Computed values

According to r2SCAN+D3, with HSE06's ε∞, eskolaite (chromium(III) oxide) has a static dielectric constant of 10. As measured, it has a static permittivity of 11.8.

According to revPBE+D3, spinel cadmium indium sulfide has a static dielectric constant of 13. In experiments on CdIn2S4 (Fd-3m), the static permittivity is 17.

At the r2SCAN+rVV10 level, CaSi2B2O8 in Pnma shows a static dielectric constant of 7. Experiment gives it a static permittivity of 6.74 (by parallel-plate capacitance, on a single crystal).

According to r2SCAN, with HSE06's ε∞, cobalt chromite spinel has a static dielectric constant of 10.

According to r²SCAN, β-silver(I) molybdate has a static dielectric constant of 10. In the lab, it shows a static permittivity of 8.08 (ceramic, microwave frequency, sintered at 450 °C).

At the PBE0 level, calciotantite (CaO$_{11}$Ta$_4$) shows a static dielectric constant of 36. In experiments on CaO11Ta4 (P6322), the static permittivity is 52.3 (along c, LCR meter).

At the revPBE level, brucite magnesium dihydroxide shows a static dielectric constant of 5. Measurements on Mg(OH)2 (P-3m1) find a static permittivity of 8.9 (brucite).

At the HSE level, triclinic Ag$_6$Mo$_{10}$O$_{33}$ in P$\bar{1}$, #2 (remark: it relaxed far from the starting structure) shows a static dielectric constant of 16. When it is measured, the static permittivity is 14 (ceramic, microwave, sintered at 500 C).

According to PBE+D3, cubic YIG in Ia$\bar{3}$d, #230 has a static dielectric constant of 27. Experiment gives it a static permittivity of 16 (garnet, microwave substrate).

According to r2SCANh, perovskite samarium scandate has a static dielectric constant of 23. Measurements on it find a static permittivity of 18 (perovskite, single crystal).

At the r2SCANh level, monazite samarium orthophosphate shows a static dielectric constant of 11. As measured, it has a static permittivity of 11.1 (ceramic, at microwave frequency).

According to PBE0, orthorhombic sodium ditungstate in Cmce, #64 has a static dielectric constant of 9. Measurements on it find a static permittivity of 8.1 (ceramic, microwave frequency).